How well do first-principles methods describe CsTmS2 (P63/mmc)?

Lattice constant c: calculated: PBEsol 15.7 Å | expt.: 15.959 Å
Lattice constant a: calculated: PBEsol 4.02 Å | expt.: 4.02 Å